Crystal; Symmetry; Case; experiment; Theory; Remark; Electron effective mass m* [m_0]
Li4LaNbN4 (lithium lanthanum niobium nitride); P2/m, monoclinic; -; -; GGA-PBE; -; 0.53
TiSiC2; P3m1, trigonal; -; -; GGA-PBE; -; 0.68
Pb2SnTiO6 (lead tin titanium oxide); R3m, rhombohedral; -; -; DFT-LDA; -; 0.80
beta-trisilicon tetranitride; -; -; Si3N4 (amorphous): electron mass 0.5 m_e (film, approximate value); GGA-PBE; -; 0.49
InGaN2 (indium gallium nitride); Cm, monoclinic; under uniaxial strain of +3% in the [001] direction; -; GGA-PBEsol; -; 0.06
NaLaSn2O6; Fm-3m; -; -; DFT-LDA; -; 0.24
KLiNb2O6 (potassium lithium niobium oxide); R32, rhombohedral; at 16 GPa; -; DFT-LDA; -; 0.49
Ba2HfZrO6; P4/mmm; at 3 GPa; -; DFT-LDA; -; 0.46
NaLaZr2O6 (sodium lanthanum zirconium oxide); Pmma, orthorhombic; biaxial ε_∥ = +2.4%, (010) plane; -; r²SCAN; -; 0.79
Pb3HfTi2O9; P4/mmm; -; -; GGA-PBE; -; 0.76
HfSiO4; Fmmm; -; -; GGA-PBE; -; 0.76
Sc2InGaO6; R3; +1.5% biaxial strain in the (0001) plane; -; DFT-LDA; -; 0.44
zinc metavanadate (ZnV2O6); C2, monoclinic; -; -; GGA-PBEsol; doubtful; 3.32
Pb7S6Se; C2/m, monoclinic; under uniaxial strain of +1% in the [001] direction; -; mBJ; doubtful; 0.22
Lu4AlNbO10 (lutetium aluminum niobium oxide); Cc, monoclinic; -; -; AM05; doubtful; 8.89
wurtzite ZnS; P63mc; -; electron mass 0.28 m_e (experimental value quoted from Madelung's 1992 compilation); WC; -; 0.17
vacancy-ordered double perovskite potassium hexabromostannate(IV); Fm-3m, cubic; -; -; GGA-PBEsol; -; 0.28
AgCuBr2 (silver copper bromide); R3m, rhombohedral; under uniaxial strain of +0.75% in the [0001] direction; -; GGA-PBE; -; 0.14
trigonal elemental selenium; P3221, trigonal; under uniaxial strain of -2% in the [0001] direction; -; PBE+D3(BJ); -; 0.12
NiCl2; R-3m; on the lattice of NiBr2; -; rev-vdW-DF2; -; 1.51
SrSc2TiO6 (strontium scandium titanium oxide); R32, rhombohedral; -; -; r²SCAN; -; 1.21
Ga3AlO6 (gallium aluminum oxide); Cm, monoclinic; -; -; DFT-LDA; -; 0.26
CdZnSi2O6; R3, rhombohedral; under uniaxial strain of +1% in the [1-100] direction; -; GGA-PBEsol; -; 0.32
W4S5Se3; P3m1, trigonal; -; -; GLLB-SC; -; 0.56